Calculated properties

[GLLB-SC] trigonal AgSnGaF6 (P312, #149), (11-20) in-plane biaxial strain of -3%: calculated E_gap = 4.80 eV
[DFT-LDA] rhombohedral MgCd2Zn4O7 (R3m, #160) (remark: doubtful: it includes the strain energy of another functional's geometry): formation enthalpy = -1.59 eV/atom
[EV93] monoclinic CdPb2HgS3Se (Pm, #6): electron effective mass = 0.57 m₀
[HSE] tetragonal Mg4Mn4Si3Ge (I4mm, #107), +1% [110] uniaxial strain (remark: not the ground state): electronic density of states near the Fermi level (within about 0.4 eV) = 0.282 states/eV per atom, spin polarization near the Fermi level = -17.30 %, largest on-site spin moment = 4.169 Bohr magnetons
[PET-MAD-S 1.6+D3(BJ) (machine-learned potential)] trigonal In3GaAl2As6 (P3m1, #156): lowest zone-center optical phonon frequency (negative if imaginary) = 31.41 1/cm, κl,avg (300 K) = 16.82 W/mK, lattice contribution to the thermal conductivity normal to the c axis at room temperature = 19.45 W/mK, c-axis lattice thermal conductivity at room temperature = 11.56 W/mK, direction-averaged lattice contribution to the thermal conductivity at room temperature with every element isotopically pure = 16.90 W/mK
[AM05] orthorhombic SnGeO4 (Cmmm, #65), (001) in-plane biaxial strain of +3%: energy relative to the unstrained structure = 16.27 meV per atom, mean in-plane normal stress in the tension-positive convention = 7.300 GPa
[r²SCAN] tetragonal In2SbBi (I-42d, #122): mean atomic volume = 36.8 A^3/atom
[GGA-PBEsol] Sc2Pd2HgAu (Amm2): θD from the mean sound velocity = 265.3 K
[r²SCAN] tetragonal MgZn2O3 (I4/mmm, #139), (001) in-plane biaxial strain of +0.8%: κl,avg (300 K) = 13.04 W/mK, lattice contribution to the thermal conductivity normal to the c axis at room temperature = 14.41 W/mK, direction-averaged lattice contribution to the thermal conductivity at room temperature with every element isotopically pure = 13.21 W/mK
[HISS] orthorhombic MgGa2SnN4 (Pmm2, #25): calculated E_gap = 2.64 eV
[M05] 1T-hafnium disulphide (P-3m1, #164): calculated minimum direct energy gap = 3.714 eV
[GGA-PBEsol] cubic Sr5Mg3Ge4 (P-43m, #215): B0 = 35 GPa
[r²SCAN+SOC] Ga2Al2As3Sb (Cmm2): mean atomic volume = 24.3 A^3/atom
[r²SCAN] monoclinic K3NaS4O10 (Pm, #6): formation enthalpy = -1.68 eV/atom
[r²SCAN] monoclinic Pt2Cl5F3 (Cm, #8): G_VRH = 18.83 GPa, E_VRH = 48.26 GPa, ν_VRH = 0.281, vL (polycrystal) = 3.407 km/s, polycrystalline transverse sound velocity = 1.880 km/s
[GGA-PBEsol] rhombohedral Be3Zn2Se5 (R3m, #160), cell parameters taken from Be3Zn2S5: calculated E_gap = 1.41 eV
[r²SCAN] hexagonal WSi2 (P6222): mean atomic volume = 13.3 A^3/atom; vs observed: WSi2 (I4/mmm): volume 13.48 Å³/atom (diffraction)
[r²SCAN+rVV10] Co4GaAl2Sn (Pmmm): mean atomic volume = 12.3 A^3/atom
[GGA-PBEsol] rhombohedral KTlO2 (R3m, #160): lowest zone-center optical phonon frequency (negative if imaginary) = 89.93 1/cm, κl,avg (300 K) = 5.177 W/mK, lattice contribution to the thermal conductivity normal to the c axis at room temperature = 6.174 W/mK, c-axis lattice thermal conductivity at room temperature = 3.182 W/mK, direction-averaged lattice contribution to the thermal conductivity at room temperature with every element isotopically pure = 5.191 W/mK
[evGW0@r²SCAN] tetragonal AgCuGa2Se4 (I-42m, #121): calculated E_gap = 0.56 eV
[HSE] monoclinic GaScIn2N4 (Cm, #8), (100) in-plane biaxial strain of -1%: calculated E_gap = 2.30 eV
[GGA-PBEsol] orthorhombic K2ZrO3 (potassium zirconate) (Cmmm, #65): mean atomic volume = 15.7 A^3/atom; vs observed: K2ZrO3 (Pnma): volume 18.20 Å³/atom (diffraction)
[PET-OMAD-S (machine-learned potential)] PtAu4 (I4/m), +1.5% biaxial strain in the (100) plane, other dimensions held: lowest zone-center optical phonon frequency (negative if imaginary) = 74.14 1/cm
[HSE] In5P2As3 (Cm): formation enthalpy = -0.35 eV/atom